compound & symmetry & theory & result & experimental value \\
\hline
Ga2SiSe & I-42d, no. 122 & r2SCANh & computed least direct gap 2.01 eV; computed band gap with spin-orbit coupling 1.77 eV; density 4.44 g/cm³; energy above competing phases 35 meV/atom & - \\
AgBS2 & I-42d, no. 122 & HSE06 & computed least direct gap 3.14 eV; computed band gap with spin-orbit coupling 3.00 eV & - \\
MgGa2N2 & R-3m & HSE06 & computed least direct gap 2.76 eV & - \\
Ba2In2O5 & Ima2 & r2SCANh & computed least direct gap 2.13 eV; computed band gap with spin-orbit coupling 2.13 eV; density 6.38 g/cm³; energy above competing phases 0 meV/atom & optical gap 2.94 eV (at an unstated temperature, by diffuse reflectance spectroscopy, on a polycrystal) \\